Within r2SCAN meta-GGA, TlCrF3 in No. 140 is found to have a volume of 15.3 Å³ per atom.
Within r2SCAN meta-GGA, BiBO3 in Pna21 is found to have a computed band gap of 4.13 eV.
Li2Mn3O6 in No. 12 was studied in r2SCAN+U, where its computed band gap equals 0.00 eV.
Measurements on CdAl2Se4 (I-4) find a volume of 25.20 Å³/atom (diffraction). CdAl2Se4 in No. 166 was studied in HSEsol, where its volume equals 24.8 Å³ per atom.
Experimentally, Li2PtO3 (C2/m) has a band gap of 2.3 eV (UV-visible reflectance). Within HSE06 hybrid DFT, Li2PtO3 in C2/m is found to have a computed band gap of 3.78 eV.
NaRh2Si2 in No. 139 was studied in DFT (PBEsol), where its net magnetization equals 0.00 μB/atom.
The (10-10) facet of LaMgIn in No. 194 was studied in r2SCAN meta-GGA, where its specific surface energy equals 0.88 J m-2.
YMgScSe4 in No. 74 was studied in DD-r2SCANH with spin-orbit coupling, where its computed band gap equals 2.45 eV.
MnCrVO4 in No. 74 was studied in r2SCAN+U, where its crystal density equals 4.81 g/cc and its E_hull (compound itself excluded from the hull) equals 5 meV per atom.
Au7P10I in P-31m was studied in r2SCAN meta-GGA, where its crystal density equals 8.03 g/cc, its E_hull (compound itself excluded from the hull) equals -33 meV per atom and its cohesive energy equals 3.47 eV atom⁻¹.
EuW2B6 in No. 71 was studied in DFT (PBE), where its ΔH_f equals -0.41 eV atom⁻¹.
La2AgIn in No. 225 was studied in r2SCAN meta-GGA (remark: the magnetic order is undecided), where its net magnetization equals 0.09 μB/atom.
As measured, Fe(OH)2 (P-3m1) has a formation enthalpy of -568.19 kJ/mol (298 K). brucite-type Fe(OH)2 was studied in DFT (PBE), where its ΔH_f equals -0.89 eV atom⁻¹.
FeCo3Rh4 in Im-3m was studied in DFT (PBE), where its crystal density equals 10.13 g/cc, its E_hull (compound itself excluded from the hull) equals 146 meV per atom, its cohesive energy equals 5.24 eV atom⁻¹ and its DOS(E_F) equals 1.31 per eV per atom.
MoNiP2 in No. 194 was studied in r2SCAN meta-GGA, where its discrepancy between the Ni d states below E_F and those of Cu equals 0.44 eV.
In experiments on Mn3InN (Pm-3m), the saturation moment per atom is 0.618 μB (perovskite, ferromagnetic, per Mn atom). antiperovskite Mn3InN in No. 221 was studied in r2SCAN meta-GGA, where its net magnetization equals 0.70 μB/atom.
Experiment gives NbBr4 (orthorhombic) a density of 4.77 g/cm³ (X-ray density). NbBr4 in No. 12 was studied in DFT (PBE), where its crystal density equals 3.72 g/cc, its E_hull (compound itself excluded from the hull) equals -10 meV per atom and its cohesive energy equals 3.42 eV atom⁻¹.
LaThN2Cl in No. 156 was studied in r2SCANh, where its volume equals 20.9 Å³ per atom.
Within r2SCAN meta-GGA, CoNiSi in No. 62 is found to have a G-modulus of 106.4 GPa and a Young's modulus of 276 GPa.
LiBaMgAuAs2 in C2/m was studied in DFT (PBE), where its crystal density equals 5.99 g/cc, its E_hull (compound itself excluded from the hull) equals 67 meV per atom and its cohesive energy equals 3.11 eV atom⁻¹.
Within G0W0@r2SCAN, before the exciton, BeSiO3 in No. 57 is found to have a one-shot GW bandgap before subtracting the exciton binding energy of 9.33 eV.
Within r2SCAN+U, Nd2FeAlO6 in No. 11 (remark: 4f moments left out) is found to have a max. atomic moment of 3.94 μ_B, a magnetic polarization J of 0.00 T and a lowest energy among non-FM spin configurations, referenced to FM of -97 meV per magnetic atom.
Within HSE06 hybrid DFT, Li2Se in No. 186 is found to have a computed band gap of 3.89 eV.
Within HSE06 hybrid DFT, ordered ZnSe0.25S0.75 in No. 215 is found to have a computed direct band gap of 3.08 eV.
In experiments on MnCO3 (R-3c), the ordered moment is 5 μB (calcite, for Mn). rhodochrosite (MnCO3) was studied in r2SCAN+U, where its max. atomic moment equals 4.31 μ_B, its magnetic polarization J equals 0.00 T and its lowest energy among non-FM spin configurations, referenced to FM equals -11 meV per magnetic atom.
Within HSEsol, LiAlSiTe4 in I-4 is found to have a computed band gap of 2.11 eV.
VTcF6 in No. 148 (transition: Curie) was studied in r2SCAN+U fit to orders, mean field, where its mean-field Curie temperature from energy mapping equals 435 K.
NaRuO3 in No. 52 was studied in r2SCAN meta-GGA, where its net magnetization equals 0.00 μB/atom.
Within DFT (PBE), Re3Te2S2Cl in No. 2 is found to have a net magnetization of 0.00 μB/atom.
Within r2SCAN meta-GGA, LiBa2ReN4 in No. 11 is found to have a crystal density of 6.29 g/cc, an E_hull (compound itself excluded from the hull) of -134 meV per atom and a cohesive energy of 5.05 eV atom⁻¹.
Within r2SCAN meta-GGA, Na5NpO6 in No. 12 is found to have a compression modulus of 60 GPa.
K2Lu2GeSe5 in No. 160 was studied in r2SCAN+rVV10, where its ΔH_f equals -1.61 eV atom⁻¹.